Simulation summary

According to PBE+D3, rhombohedral AuGaTe₂ (R3̄m, rhombohedral) (under 1 GPa) has a volume of 24 Å³ per atom.

According to PBEsol, orthorhombic KY₂CuS₄ (Cmcm, orthorhombic) ((001) plane strained biaxially by +1%) has a hole mass (harmonic mean over directions) of 0.640 m_e, an energy relative to the unstrained cell of 1.592 meV/atom and a mean in-plane stress, positive in tension of 1.148 GPa.

At the PBE level, tetragonal TlGaF₄ (I4̄m2, tetragonal) shows a formation energy of -2.2 eV per atom.

According to PBEsol, rhombohedral cadmium hafnate (R3c, rhombohedral) has a calculated band gap of 2.4 eV.

At the PBEsol level, MoNiSi (F-43m) (on the lattice of NbNiSi) shows a magnetic moment of 0.5 μB per atom.

According to GFN1-xTB (tight binding), α-gallia ((0001) plane strained biaxially by +1.2%) has a volume of 11 Å³ per atom. Experiment gives unstrained Ga2O3 (C2/m) a volume of 10.44 Å³/atom (273 K, diffraction).

At the LDA level, orthorhombic HfSnSe₄ (Cmmm, orthorhombic) shows a density of states within about 0.2 eV of the Fermi level of 0.239 states/eV per atom.

According to SevenNet-l3i5 (machine-learned potential), monoclinic WNbVSi₆ (P2, monoclinic) has a volume of 14 Å³ per atom.

According to GFN1-xTB (tight binding), monoclinic NbW₃S₂Se₆ (Cm, monoclinic) (remark: doubtful: the average over energy may be far from the value at the Fermi level itself, and can even change the other way) has a density of states within about 0.4 eV of the Fermi level of 0.312 states/eV per atom.

According to PBE+D3(BJ), orthorhombic mercurous tellurite (Pma2, orthorhombic) (under 2 GPa) has a volume of 18 Å³ per atom. As measured, Hg2TeO3 (Pma2) at ambient pressure has a volume of 19.69 Å³/atom (diffraction).

At the PBEsol level, PbSiGe2 (Ima2) (C2 order) shows a density of 6.077 g/cm³, a mean distance to the nearest neighbour of 2.488 Å, a lattice constant a of 8.368 Å, a lattice constant b of 8.425 Å and a lattice constant c of 11.80 Å.

According to PBEsol, β-trisilicon tetranitride has a lowest optical phonon at the zone centre (negative if imaginary) of 174.4 cm⁻¹ and a mean electronic relative permittivity of 4.307. In experiments on Si3N4 (P63/m), the electronic permittivity is 4.

At the PBEsol level, hexagonal TiSiC₂ (P6₃mc, hexagonal) (under uniaxial strain of -4.5% in the [11̄00] direction) shows a calculated smallest direct gap of 0.732 eV.

According to PET-MAD-S 1.6 (machine-learned potential), Zr4Mo2CN (P-3m1) (remark: without LO-TO splitting) has a highest zone-center phonon of 553 cm⁻¹.

At the HSE06@PBE level, RbAsF6 (R-3) (at 12 GPa) shows a calculated band gap of 7.6 eV.

At the EAM (force field) level, hcp aluminium (P6₃/mmc, hexagonal) ((0001) plane strained biaxially by -0.5%) shows a volume of 17 Å³ per atom. When unstrained Al (Fm-3m) is measured, the volume is 16.60 Å³/atom (diffraction).